Simulation summary

B20 NiSi in P2₁3, no. 198 by DFT-LDA → volume 11 Å³ per atom [expt.: NiSi (Pnma): volume = 12.15 Å³/atom (diffraction)]
Ba4BiSb3O10 in P1 by r²SCAN → density 6.433 g/cm³, mean distance to the nearest neighbour 2.132 Å, lattice constant a 6.094 Å, lattice constant b 7.293 Å, lattice constant c 7.532 Å, mean distance from Bi to its 4 nearest neighbours 2.239 Å